Simulation summary

tetragonal TiW2 (#139) / r2SCAN / computed band gap 0.00 eV
rock-salt AsIn / r2SCAN / resistivity at 300 K of a square wire 8 nm wide in r2SCAN, with any correction for spin-orbit coupling 42.5 μΩ cm / Drude lifetime of the electrons at 300 K 3.1 fs / phonon-limited resistivity at 77 K by Ziman's formula in r2SCAN, with any correction for spin-orbit coupling 7.11 μΩ cm / plasma energy in r2SCAN 6.79 eV / rise of the phonon-limited resistivity with temperature at 300 K in r2SCAN, with any correction for spin-orbit coupling 0.344 % per K / ratio of the highest to the lowest resistivity by direction in r2SCAN, with any correction for spin-orbit coupling 1.00
Nb3ZnN (Cmcm) / r2SCAN / density 8.24 g/cm³ / energy above competing phases 60 meV/atom / cohesive energy 5.78 eV/atom / states at Fermi level 0.44 per eV per atom
monoclinic Ge5O12Pb (#3), (011) surface plane / r2SCAN / surface energy 1.20 J/m²
orthorhombic As2Ba2GeP2 (#24), temperature: 300 / r2SCAN / lattice thermal conductivity along c at 300 K by the Boltzmann equation in r2SCAN 1.05 W/(m K)
orthorhombic Hf3O2S4 (#58) / TASK / computed excess of the least direct gap over the band gap in TASK 0.06 eV
cubic HfRu2Si (#225) / HSE06 / computed band gap 0.84 eV
L12 TiZn3 (#221), start: r²SCAN / G0W0@r²SCAN / lifetime of electrons at 2 eV by G0W0 4.5 fs / inelastic mean free path of electrons at 2 eV by G0W0 1.1 nm / lifetime of holes at 2 eV by G0W0 3.6 fs / inelastic mean free path of holes at 2 eV by G0W0 3.2 nm / inelastic mean free path of electrons at 5 eV by G0W0 0.9 nm
rhombohedral Cr3S8Sn (#166) / r2SCAN / width of the hyperbolic range of photon energy 0.00 eV / chroma C* 9 / lightness L* 57 / redness a* 2 / yellowness b* -9 / least plasma energy over polarisations 1.55 eV
trigonal Mn2O6Pd (#162) / r²SCAN+U / density 6.04 g/cm³ / energy above competing phases 51 meV/atom
monoclinic ClI2Zn (#5), (20-1) surface plane / r2SCAN / surface energy 0.16 J/m²
tetragonal Al14SiTa2Zn3 (#123) / r2SCAN / volume 15.6 Å³ per atom
cubic GaNSc3 (#221), (100) surface plane / r2SCAN / surface energy 1.48 J/m²
orthorhombic Mg6NbO8 (#51), gap: G0W0, wavelength: 589, thickness: 500 / r²SCAN with independent particles and G0W0's gap, where absorption reaches 1 per μm (remark: by direct transitions alone, 0.29 eV above the indirect gap) / photon energy at which absorption reaches 1 per μm 2.81 eV
tetragonal PdRhSbY (#129) / r2SCAN / spin polarisation of the current, negative for the minority spin -2 % / lowest plasma frequency of any direction 2.74 eV / highest plasma frequency of any direction 3.49 eV / resistivity times mean free path 21.5 10⁻¹⁶ Ω m² / resistivity times mean free path, along the best axis 16.6 10⁻¹⁶ Ω m² / resistivity times mean free path, along the worst axis 25.2 10⁻¹⁶ Ω m²
monoclinic S2SeTi (#11) / TASK / computed band gap 0.67 eV
BaRu2O8 (C2/m) / r2SCAN / density 4.31 g/cm³ / energy above competing phases 100 meV/atom / cohesive energy 4.66 eV/atom / states at Fermi level 0.57 per eV per atom
cubic AgDyPdZn (#216), (100) surface plane / PBEsol / surface energy 1.18 J/m²
orthorhombic Ge11Ni18Sc6 (#71), (011) surface plane, spin polarisation off / r2SCAN / surface energy 1.72 J/m²
LaAgTi2O6 (R32) / r2SCAN / volume 11.7 Å³ per atom
rhombohedral AlAsSeZn (#160) / HSE06 / computed least direct gap 2.47 eV
orthorhombic BLiO2 (#33) / an optimally tuned hybrid / computed band gap 11.97 eV [measured: BLiO2 (P21/c): optical gap 7.56 eV (vacuum-UV transmission cutoff)]
rhombohedral CH3NH3Na2InSi(BF4)2F6 (#160) / HSE06 / computed least direct gap 6.12 eV
tetragonal N7Sc6Zr (#139) / r2SCAN / resistivity at 300 K of a square wire 8 nm wide in r2SCAN 44.2 μΩ cm